Calculated properties

Crystal	Space group	Functional	Remark	Result	measured
NbYBa2O6	Fm-3m	G0W0 with the Bethe-Salpeter equation (from r2SCAN)	-	calculated optical gap by G0W0 and the Bethe-Salpeter equation 4.20 eV; energy of the lowest direct exciton by G0W0 and the Bethe-Salpeter equation 4.20 eV; calculated binding energy of the exciton that the optical gap counts 0.75 eV	band gap 3.8 eV (powder, diffuse reflectance)
ZnGaAlO4	Imma	G0W0 with the Bethe-Salpeter equation (from r2SCAN)	estimated for the indirect exciton, with the direct one at 5.77 eV	calculated optical gap by G0W0 and the Bethe-Salpeter equation 5.65 eV	-
Ca3K2Si3O10	P-1	G0W0 with the Bethe-Salpeter equation (from r2SCAN)	estimated for the indirect exciton, with the direct one at 6.61 eV	calculated optical gap by G0W0 and the Bethe-Salpeter equation 6.45 eV	-
alpha-AlLiO2	-	G0W0 with the Bethe-Salpeter equation (from r2SCAN)	estimated for the indirect exciton, with the direct one at 9.45 eV	calculated optical gap by G0W0 and the Bethe-Salpeter equation 9.34 eV	-